Au3Co (I4/mmm) by EAM (force field) (remark: not the ground state) => bulk modulus K 180 GPa
diamond-cubic germanium (Fd-3m) by Tersoff (force field) => bulk modulus K 76 GPa; vs observed: bulk modulus = 74.9 GPa (diamond, 0 K)
Z-phase CrNbN, (100) plane strained biaxially by +1.6% by r²SCAN => cell parameter along the c axis 7.476 Å, calculated density 7.767 g/cc, average nearest-neighbor distance 2.098 Å, d_min(N–first shell) 2.070 Å, distance from nitrogen to the furthest atom in its first coordination sphere 2.381 Å, perpendicular strain ε⊥ along the (100) normal -1.011 %; vs observed: unstrained CrNbN (P4/nmm): a = 3.029, c = 7.36 Å (powder X-ray diffraction)
Fe4Sb5O13 (P-1) by MACE-MPA-0 (machine-learned potential) (remark: not the ground state) => bulk modulus K 34 GPa
SnCd3Se4 (I4/mmm), -2% biaxial strain in the (001) plane by SOGGA11 => volume per atom 22.9 Å3/atom
Mn2Al2Si (P-3m1) by LDA (remark: doubtful: it includes the strain energy of another functional's geometry) => heat of formation -0.19 eV/atom
NaHCl2 (Pnnm), +4.5% [010] uniaxial strain by TASK (remark: doubtful) => effective mass of electrons 2.02 mₑ
SnCaI4 (C2/m) by rev-vdW-DF2 => volume per atom 40.5 Å3/atom